Computed values

crystal; space group; functional; remark; net spin moment [μB per atom]; experiment
CdBe4Te5; P21, #4; r2SCAN+rVV10; -; 0.00; -
K4MgO3; P21, #4; r2SCAN+rVV10; -; 0.00; -
Li3Cu2AlSi2S8; Pma2; DFT-HSE06; -; 0.00; -
Mo2Te3Se; P21/m; r2SCAN+rVV10; -; 0.00; -
CsCuZrTe3; Cmcm; DFT-r2SCAN; -; 0.00; -
In2Se5; C2; rev-vdW-DF2; -; 0.00; -
Sc2Ru3Ga; Cmmm, #65; DFT-r2SCAN; -; 0.00; -
Rb2LiGe3As; P213, #198; DFT-HSE06; -; 0.00; -
Y2IrSi; Amm2, #38; DFT-r2SCAN; -; 0.00; -
SnSe2; Pca21, #29; r2SCAN+rVV10; -; 0.00; -
KNaCa2Re2O10; P4/nmm; DFT-r2SCAN; -; 0.00; -
Ca15CuO16; I-4m2, #119; r2SCAN0; the magnetic order is undecided; 0.03; -
Hf16Ni31InAl16; I-4m2, #119; DFT-r2SCAN; -; 0.00; -
Dy3InSe6; Pnnm, #58; DFT-r2SCAN; 4f moments left out; 0.00; -
Cu2GaBTe4; I-4; r2SCAN+rVV10; -; 0.00; -
YIn2O2; P-3m1, #164; DFT-r2SCAN; -; 0.00; -
Ba3Sc2Te2O12; P42/mcm, #132; DFT-r2SCAN; -; 0.00; -
CsCa3Ir; P21/c, #14; DFT-r2SCAN; -; 0.00; -
Al5Cr2V5O18; P-3, #147; DFT-HSE06; -; 0.00; -
WNiBe; Imma; DFT-r2SCAN; -; 0.00; -
Ag3SF; R3c, #161; DFT-r2SCAN; -; 0.00; -
LiMgHf2B5; R3m; DFT-r2SCAN; -; 0.00; -
CsSi; C2/c; r2SCAN+rVV10; -; 0.00; -
FePt; Pmma, #51; DFT-r2SCAN; -; 1.81; FePt (P4/mmm): saturation moment per atom 1.7 μB (magnetization)
B6O; R-3m, #166; DFT-r2SCAN; -; 0.00; -
CsSc17Hf8Se28S14; C2/m, #12; r2SCAN+rVV10; -; 0.00; -
Ti2O2N; R-3m, #166; DFT-r2SCAN; the magnetic order is undecided; 0.13; -
Li18Zr9AsN17; P3m1, #156; DFT-r2SCAN; -; 0.00; -
Pd2PtAl6; Immm; DFT-r2SCAN; -; 0.00; -
CdSnAs2; Cmmm, #65; r2SCAN+rVV10; -; 0.00; -
Ta4VSb11O32; P1, #1; DFT-r2SCAN; -; 0.00; -
SrAc2O4; I-42d, #122; DFT-r2SCAN; -; 0.00; -